In the lab, AuIn2 (Fm-3m) shows a volume of 22.91 Å³/atom (diffraction). When AuIn₂ in #225 is calculated with DFT (LDA), the volume is 22.5 Å³/atom.

When 2H-ZnSe (-1.5% (101̄0) biaxial strain) is calculated with PET-OMAD-S (machine-learned potential), the strain energy is 3.645 meV/atom and the ⟨σ∥⟩ (tension positive) is -1.740 GPa.